{"formula": "A15 Cr3Pt", "observed": "volume 13.08 Å³/atom (diffraction)", "xc": "MACE-MPA-0 (machine-learned potential)", "volume per atom [Å3/atom]": 13.0}